First-principles data

At the r²SCAN+rVV10 level, ScZnInO4 (R3m, rhombohedral) (remark: doubtful: it includes the strain energy of another functional's geometry) shows a formation energy from the elements of -2.44 eV atom⁻¹.
At the SCAN level, SbO2 (antimony(III,V) oxide) (Fm-3m, cubic) (remark: doubtful: it includes the strain energy of another functional's geometry) shows a ΔE relative to C2/c of 497.1 meV per atom.
At the HSE06@PBE level, a 2D form of MoTe2 (molybdenum(IV) telluride) shows a theoretical bandgap energy of 1.63 eV.
According to PBE, AgInCr4Se8 (F-43m, cubic) has an electronic density of states near the Fermi level (within about 0.4 eV) of 0.101 states/eV per atom, a spin polarization P close to the Fermi level of 50.91 % and a maximum local spin moment of 3.014 μ_B.
At the PBE+D3(BJ) level, Ga2TeSe (P-6m2) (at 1 GPa) shows a (V − V0)/V0 of -3.150 %.
At the PBE level, trigonal LN (-3% axial strain in the [11-20] direction) (remark: doubtful) shows an electron effective mass of 1.11 m0.
According to PBE, CrF2 (P21/c) (+2.25% uniaxial strain along [100]) has a magnetic moment per atom of 1.33 μB per atom.
At the PBE+D4 level, a sheet of InSe shows a frequency of the lowest Γ-point optical mode (negative values denote imaginary frequencies) of 32.00 1/cm.
According to revPBE, Ca2TiMnO6 (P4/mmm, tetragonal) (under 4 GPa) (remark: not the ground state) has a magnetic moment per atom of 0.30 μB per atom.
According to revTPSS, Pb4SnSe5 (I4/mmm) has a mean atomic volume of 28.6 A^3/atom.
According to LDA, ScGe2InTe5 (P3m1, trigonal) (remark: doubtful) has an electronic density of states near the Fermi level (within about 0.2 eV) of 0.171 states/eV per atom.
According to LDA, MnNiP (Pnma, orthorhombic) has a unit-cell parameter a of 5.567 Å, a b-axis length of 3.430 Å, a c-axis lattice parameter of 6.599 Å, a ρ_calc of 7.623 g/cm^3 and an avg. NN distance rNN of 2.185 Å.
According to PET-OMAD-S (machine-learned potential), cubic potassium niobium oxide (+0.75% isotropic strain within the (001) plane) has an E(ε) − E(0) of 1.922 meV per atom and a mean in-plane normal stress in the tension-positive convention of 3.164 GPa.
At the Stillinger-Weber (force field) level, ordered Cd0.4Zn0.6S0.6Te0.4 (R3m, rhombohedral) (-1% isotropic strain within the (11-20) plane) shows an E(ε) − E(0) of 2.048 meV per atom and a mean in-plane normal stress in the tension-positive convention of -1.327 GPa.
At the PBE level, Ga5AlP2As4 (R3, rhombohedral) (under 6 GPa) shows a hole eff. mass (directional harmonic avg.) of 0.209 m0.
According to PBE, a 2D form of TaSe2 (tantalum(IV) selenide) has an electronic density of states near the Fermi level (within about 0.2 eV) of 0.807 states/eV per atom and an average in-plane Young's modulus of the sheet of 86.72 N/m.
At the revPBE level, CoNiCu (I4mm) (+2% biaxial strain in the (100) plane) shows an electronic density of states near the Fermi level (within about 0.2 eV) of 0.868 states/eV per atom, a Fermi velocity averaged over the Fermi surface of 3.238 10⁵ m/s, a spin polarization P close to the Fermi level of -64.51 % and a maximum local spin moment of 1.717 μ_B.
At the PBEsol level, Ni2InBi (P4mm, tetragonal) (under 8 GPa) shows an electronic density of states near the Fermi level (within about 0.2 eV) of 0.398 states/eV per atom and a Fermi velocity averaged over the Fermi surface of 5.548 10⁵ m/s.
At the r2SCAN level, Ti2SiN (R-3m, rhombohedral) (+0.75% isotropic strain within the (11-20) plane) shows a mean atomic volume of 12.7 A^3/atom.
According to LDA, MgCdHgS3 (P3m1, trigonal) has a formation energy from the elements of -0.87 eV atom⁻¹.
At the PBE level, ZnSiN2 (R3m) (remark: doubtful) shows a static εr of 11.3.
Experiment gives HfS2 (P-3m1) a highest zone-centre phonon of 337.4 cm⁻¹ (1T, single crystal, 300 K, Raman scattering). According to LDA, 1T-hafnium disulphide (P-3m1, trigonal) (remark: without LO-TO splitting) has a highest optical phonon frequency at Γ of 334 1/cm.
At the r2SCAN level, SrAl4 (I4/mmm, tetragonal) ((100) plane strained biaxially by +1.6%, remaining dimensions unchanged) shows a frequency of the lowest Γ-point optical mode (negative values denote imaginary frequencies) of 66.41 1/cm.
Experiment gives LaFeO3 (Pnma) at ambient pressure a volume of 12.14 Å³/atom (275 K, diffraction). According to PBEsol, LaFeO3 (lanthanum orthoferrite) (R-3c, rhombohedral) (under 3 GPa) has a mean atomic volume of 11.0 A^3/atom.
According to PBEsol, MgCd2S3 (Cmc2_1, orthorhombic) has a frequency of the lowest Γ-point optical mode (negative values denote imaginary frequencies) of 39.61 1/cm, an average high-frequency dielectric constant of 5.362 and a directionally averaged long-wavelength refractive index of 2.316.
At the PBEsol level, Sr3NAs (Pnma) (on the lattice of Ca3NAs) shows an avg. NN distance rNN of 2.511 Å and an average nearest-neighbor distance at the 2-coordinate Sr site of 2.403 Å.
At the PBE level, BaZnOSe (Pm) (+3% biaxial strain in the (001) plane, other dimensions held) (remark: doubtful) shows an E(ε) − E(0) of 11.26 meV per atom.
According to PBEsol, hcp hafnium metal (P6_3/mmc, hexagonal) (-0.75% isotropic strain within the (10-10) plane) has a frequency of the lowest Γ-point optical mode (negative values denote imaginary frequencies) of 79.65 1/cm.
At the LDA level, LiFeNbO4 (Imma, orthorhombic) shows a unit-cell parameter a of 5.806 Å, a b-axis length of 6.081 Å, a c-axis lattice parameter of 8.480 Å, a ρ_calc of 4.874 g/cm^3 and an avg. NN distance rNN of 1.976 Å.
According to PBEsol, MnCoSn2O6 (R3, rhombohedral) (+3% isotropic strain within the (0001) plane) (remark: not the ground state; doubtful) has an electronic density of states near the Fermi level (within about 0.2 eV) of 0.339 states/eV per atom and a spin polarization P close to the Fermi level of -67.55 %.
At the PBEsol level, HfTiVN3 (I4mm) (+1% biaxial strain in the (001) plane) shows an electronic density of states near the Fermi level (within about 0.2 eV) of 0.540 states/eV per atom, an E(ε) − E(0) of 4.142 meV per atom and a mean in-plane normal stress in the tension-positive convention of 6.799 GPa.
At the r2SCAN level, Sc3Al (P6_3/mmc, hexagonal) shows a formation energy from the elements of -0.30 eV atom⁻¹.